First-principles data

Q: What does DFT-LDA give for ZnMg5O6 (space group P-6m2)?
A: The E_f is -2.91 eV/atom.

Q: What does MACE-MPA-0 (machine-learned potential) give for AgLaBaO4 (space group I4mm)?
A: The mean atomic volume is 15.9 Å³ per atom.

Task: estimate the PET-OMat-S+D3(BJ) (machine-learned potential) result for AlGaCdSeS2Te (space group P1).
Answer: compression modulus 38 GPa

As measured, unstrained FeCo (Pm-3m) has an ordered moment of 2.9 μB (for Fe, ordered alloy, neutron diffraction and magnetometer).
Task: estimate the DFT (r2SCAN) result for alpha′-FeCo (-2% biaxial strain in the (111) plane).
Answer: mean density of states in a window of roughly ±0.2 eV centred on EF 0.371 states/eV per atom, Fermi-surface average of vF 6.214 10⁵ m/s, degree of spin polarisation around EF -31.01 %, largest local magnetic moment (spin contribution) 3.065 Bohr magnetons, energy difference ΔE with respect to the unstrained lattice 13.56 meV per atom and average in-plane stress (tensile positive) -9.826 GPa

Q: What does DFT (r2SCAN) give for Pt5IrNb2 (space group I4/mmm)?
A: The mean atomic volume is 15.5 Å³ per atom.

Task: estimate the hybrid DFT (HSE06) result for Al6PAs2Sb3 (space group P3m1) (+1.5% biaxial strain in the (0001) plane).
Answer: calculated E_gap 0.89 eV

Task: estimate the SOGGA result for HfSi (space group Cmcm).
Answer: mean density of states in a window of roughly ±0.2 eV centred on EF 0.258 states/eV per atom and Fermi-surface average of vF 5.393 10⁵ m/s

Q: What does DFT (PBEsol) give for CuLaSb (space group P63mc) (on the lattice of LaPtSb) (remark: doubtful)?
A: The ρab (phonon-limited, 300 K) is 107.5 μΩ-cm and the electron-phonon coupling constant λ is 0.771.

Q: What does vdW-DF3-opt2 give for HgCu2GeSe2Te2 (space group Fmm2) (+1.6% biaxial strain in the (010) plane)?
A: The mean density of states in a window of roughly ±0.2 eV centred on EF is 0.131 states/eV per atom.

Task: estimate the DFT (r2SCAN) result for CaLaRu2Sn2 (space group P4mm) (+3% biaxial strain in the (001) plane).
Answer: mean density of states in a window of roughly ±0.2 eV centred on EF 0.552 states/eV per atom, energy difference ΔE with respect to the unstrained lattice 24.15 meV per atom and average in-plane stress (tensile positive) 5.100 GPa

In experiments on In0.75Ga0.25P (P63mc), the band gap is 1.6 eV (nanostructure, 10 K, photoluminescence assigned to band-to-band emission).
Task: estimate the GW (G0W0@HSE06) result for GaIn3P4 (space group P-4m2).
Answer: calculated E_gap 1.72 eV

Task: estimate the DFT (r2SCAN) result for NiPtGeSi (space group Pmn21).
Answer: electron-phonon resistivity at 300 K 19.0 μΩ-cm